ZrTi5 (space group P-6m2, hexagonal), ε_[11-20] = +1%, uniaxial by PBEsol → unit-cell parameter c 14.09 angstrom, ρ 5.161 g cm⁻³, mean distance to the closest neighbouring atom 2.832 angstrom, minimum first-shell coordination distance d_min of Ti 2.803 angstrom, longest Ti bond length in the first coordination shell 3.075 angstrom, strain averaged over the two transverse directions -0.320 %
Fe3SeTe2 (space group P4mm, tetragonal), ε_[100] = -3%, uniaxial by PBE+D3(BJ) → unit-cell parameter c 18.34 angstrom, ρ 7.240 g cm⁻³, mean distance to the closest neighbouring atom 2.465 angstrom, minimum first-shell coordination distance d_min of Te 2.552 angstrom, longest Te bond length in the first coordination shell 2.584 angstrom, strain averaged over the two transverse directions 1.228 %
Sr2Cd4TlIn (space group R-3m) by PBEsol (remark: doubtful) → unit-cell parameter c 25.82 angstrom
W2MoReSe8 (space group P3m1, trigonal), -2.25% (10-10) biaxial strain by PBE+D3(BJ) → unit-cell parameter c 24.81 angstrom, ρ 9.413 g cm⁻³, mean distance to the closest neighbouring atom 2.515 angstrom, minimum first-shell coordination distance d_min of Re 2.512 angstrom, longest Re bond length in the first coordination shell 2.531 angstrom, perpendicular strain ε_⊥ along the (10-10) normal 0.650 %
Li8PbO6 (space group R-3), -1% biaxial strain in the (11-20) plane by PBEsol → unit-cell parameter c 15.49 angstrom, ρ 4.359 g cm⁻³, mean distance to the closest neighbouring atom 1.922 angstrom, minimum first-shell coordination distance d_min of O 1.861 angstrom, longest O bond length in the first coordination shell 2.207 angstrom, perpendicular strain ε_⊥ along the (11-20) normal 0.769 %; vs measured: unstrained Li8PbO6 (R-3): a = 5.543, c = 15.63 Å (diffraction)
PtTe (space group R-3m, rhombohedral), -3.6% (10-10) biaxial strain by r²SCAN+D3(BJ) → unit-cell parameter c 19.43 angstrom, ρ 12.22 g cm⁻³, mean distance to the closest neighbouring atom 2.589 angstrom, minimum first-shell coordination distance d_min of Pt 2.589 angstrom, longest Pt bond length in the first coordination shell 2.727 angstrom, perpendicular strain ε_⊥ along the (10-10) normal 3.518 %; vs measured: unstrained PtTe (ZrCl type, R-3m): a = 3.963, c = 19.983 Å (monoclinic structure described in idealised rhombohedral symmetry, hexagonal axes)
Pb3Zr2Se7 (space group I4/mmm, tetragonal) by PBEsol (remark: doubtful) → unit-cell parameter c 24.58 angstrom
Ti2Fe4SnC (space group P4/mmm, tetragonal), -3.6% (100) biaxial strain by LDA → unit-cell parameter c 5.529 angstrom, ρ 8.726 g cm⁻³, mean distance to the closest neighbouring atom 2.310 angstrom, minimum first-shell coordination distance d_min of Fe 2.263 angstrom, longest Fe bond length in the first coordination shell 2.786 angstrom, perpendicular strain ε_⊥ along the (100) normal 3.641 %
ordered Cd0.5Zn0.5Te (space group P-4m2, tetragonal), ε_[100] = -0.5%, uniaxial by PBEsol → unit-cell parameter c 6.340 angstrom, ρ 5.816 g cm⁻³, mean distance to the closest neighbouring atom 2.682 angstrom, minimum first-shell coordination distance d_min of Cd 2.793 angstrom, longest Cd bond length in the first coordination shell 2.794 angstrom, strain averaged over the two transverse directions 0.156 %
famatinite Cu3SbS4 (space group I-42m, tetragonal), -1.5% (100) biaxial strain by r²SCAN → unit-cell parameter c 10.58 angstrom, ρ 4.777 g cm⁻³, mean distance to the closest neighbouring atom 2.297 angstrom, minimum first-shell coordination distance d_min of S 2.276 angstrom, longest S bond length in the first coordination shell 2.432 angstrom, perpendicular strain ε_⊥ along the (100) normal 1.910 %; vs measured: unstrained Cu3SbS4 (famatinite, I-42m): density 4.58 g/cm³; unstrained Cu3SbS4 (famatinite, tetragonal, I-42m): a = 5.384, c = 10.77 Å
TiCo2Ni (space group P4/mmm), -1.6% biaxial strain in the (100) plane by PBEsol → unit-cell parameter c 3.482 angstrom, ρ 8.482 g cm⁻³, mean distance to the closest neighbouring atom 2.466 angstrom, minimum first-shell coordination distance d_min of Co 2.466 angstrom, longest Co bond length in the first coordination shell 2.512 angstrom, perpendicular strain ε_⊥ along the (100) normal 1.833 %
CoFe (space group P-3m1, trigonal), -1% (10-10) biaxial strain by PBEsol (remark: doubtful) → unit-cell parameter c 7.780 angstrom, ρ 9.452 g cm⁻³, mean distance to the closest neighbouring atom 2.383 angstrom, minimum first-shell coordination distance d_min of Co 2.410 angstrom, longest Co bond length in the first coordination shell 2.456 angstrom, perpendicular strain ε_⊥ along the (10-10) normal 0.570 %; vs measured: unstrained CoFe (phase not stated): density 8031 kg/m³